Simulation summary

Calculations on Al5 Co1 Ru1 Ta1 (Pmm2, orthorhombic) with r2SCAN yield a bulk modulus of 161 GPa. As measured, C10H22 (P-1) at ambient pressure has a volume of 7.93 Å³/atom (150 K, diffraction). With rVV10, we obtain for C10H22 (decane) (P-1, triclinic) (under 1 GPa pressure) a volume of 6.8 Å³ per atom. Calculations on Mo1 S4 Se4 Ti3 (P3m1, trigonal) with r2SCAN+rVV10 yield an energy of formation of -1.21 eV per atom. With r2SCAN, we obtain for Li2MgC2O6 (R-3) a hole mass (harmonic mean over directions) of 3.995 m_e. With HSE06+D3(BJ), we obtain for C22H14N2 (P21/c, monoclinic) (under 4.5 GPa pressure) a calculated band gap of 2.58 eV. With MS2, we obtain for corundum-type Mg4Ta2O9 (P-3c1) a mean electron mass of 1.16 electron masses. With Stillinger-Weber (force field), we obtain for S1 Se2 Te3 Zn6 (Pm, monoclinic) (ε_biax = -3% in the (001) plane) an energy relative to the unstrained cell of 21.90 meV/atom and a mean in-plane stress, positive in tension of -4.901 GPa. Calculations on Ag1 Se1 (I4/m, tetragonal) (uniaxial [001] strain of +1.2%) with HSE06 yield a density of states within about 0.2 eV of the Fermi level of 0.279 states/eV per atom.